Cu3Sn (Pmmn) / a learned potential, at 300 K with vibrations, on a structure that the potential relaxed and DFT didn't / volume at 300 K with vibrations by a learned potential 14.24 Å³ per atom [measured: volume 14.05 Å³/atom (diffraction)]
Zr3Mo2Ge3B (#193) / a learned potential, at 300 K with vibrations, on a structure that the potential relaxed and DFT didn't / volume at 300 K with vibrations by a learned potential 15.98 Å³ per atom
YC (#62) / a learned potential, at 300 K with vibrations, on a structure that the potential relaxed and DFT didn't / volume at 300 K with vibrations by a learned potential 15.72 Å³ per atom
Li3ScTe3 (#148) / a learned potential, at 300 K with vibrations, on a structure that the potential relaxed and DFT didn't / volume at 300 K with vibrations by a learned potential 25.73 Å³ per atom
LuMn2B6 (#71) / a learned potential, at 300 K with vibrations, on a structure that the potential relaxed and DFT didn't / volume at 300 K with vibrations by a learned potential 8.91 Å³ per atom
Ba3TbHg3Tl (#99) / a learned potential, at 300 K with vibrations, on a structure that the potential relaxed and DFT didn't / volume at 300 K with vibrations by a learned potential 32.44 Å³ per atom
La3Pd3Sb4 (#220) / a learned potential, at 300 K with vibrations, on a structure that the potential relaxed and DFT didn't / volume at 300 K with vibrations by a learned potential 24.74 Å³ per atom
NiMnO2 (#166) / a learned potential, at 300 K with vibrations, on a structure that the potential relaxed and DFT didn't / volume at 300 K with vibrations by a learned potential 9.99 Å³ per atom
Zn2V3IO12 (#4) / a learned potential, at 300 K with vibrations, on a structure that the potential relaxed and DFT didn't / volume at 300 K with vibrations by a learned potential 10.96 Å³ per atom
Li6LaPd8Ga2 (#139) / a learned potential, at 300 K with vibrations, on a structure that the potential relaxed and DFT didn't / volume at 300 K with vibrations by a learned potential 14.95 Å³ per atom
NiP3 (#204) / a learned potential, at 300 K with vibrations, on a structure that the potential relaxed and DFT didn't / volume at 300 K with vibrations by a learned potential 14.85 Å³ per atom [measured: volume 14.92 Å³/atom (diffraction)]
Ca3Au4Zn2Ga5 (#71) / a learned potential, at 300 K with vibrations, on a structure that the potential relaxed and DFT didn't / volume at 300 K with vibrations by a learned potential 19.37 Å³ per atom
Na2PdC2 (#164) / a learned potential, at 300 K with vibrations, on a structure that the potential relaxed and DFT didn't / volume at 300 K with vibrations by a learned potential 18.21 Å³ per atom
Mg5Rh6Sb6 (Im-3m) / a learned potential, at 300 K with vibrations, on a structure that the potential relaxed and DFT didn't / volume at 300 K with vibrations by a learned potential 18.99 Å³ per atom
MoAg4Zn5 (#123) / a learned potential, at 300 K with vibrations, on a structure that the potential relaxed and DFT didn't / volume at 300 K with vibrations by a learned potential 15.49 Å³ per atom
Hg3In4 (I-43d) / a learned potential, at 300 K with vibrations, on a structure that the potential relaxed and DFT didn't / volume at 300 K with vibrations by a learned potential 25.54 Å³ per atom
TaRhGe (#62) / a learned potential, at 300 K with vibrations, on a structure that the potential relaxed and DFT didn't / volume at 300 K with vibrations by a learned potential 15.20 Å³ per atom
NbGe2 (P6222) / a learned potential, at 300 K with vibrations, on a structure that the potential relaxed and DFT didn't / volume at 300 K with vibrations by a learned potential 16.11 Å³ per atom
Be2C (#225) / a learned potential, at 300 K with vibrations, on a structure that the potential relaxed and DFT didn't / volume at 300 K with vibrations by a learned potential 6.81 Å³ per atom [measured: volume 6.77 Å³/atom (diffraction)]
TiP2S7 (#43) / a learned potential, at 300 K with vibrations, on a structure that the potential relaxed and DFT didn't / volume at 300 K with vibrations by a learned potential 24.71 Å³ per atom
LiMoF4 (Cmmm) / a learned potential, at 300 K with vibrations, on a structure that the potential relaxed and DFT didn't / volume at 300 K with vibrations by a learned potential 11.93 Å³ per atom
La4Ir3 (#220) / a learned potential, at 300 K with vibrations, on a structure that the potential relaxed and DFT didn't / volume at 300 K with vibrations by a learned potential 25.64 Å³ per atom
NiPd2Zn4Ga (#140) / a learned potential, at 300 K with vibrations, on a structure that the potential relaxed and DFT didn't / volume at 300 K with vibrations by a learned potential 14.26 Å³ per atom
Y3Zn6Ga5 (#71) / a learned potential, at 300 K with vibrations, on a structure that the potential relaxed and DFT didn't / volume at 300 K with vibrations by a learned potential 18.19 Å³ per atom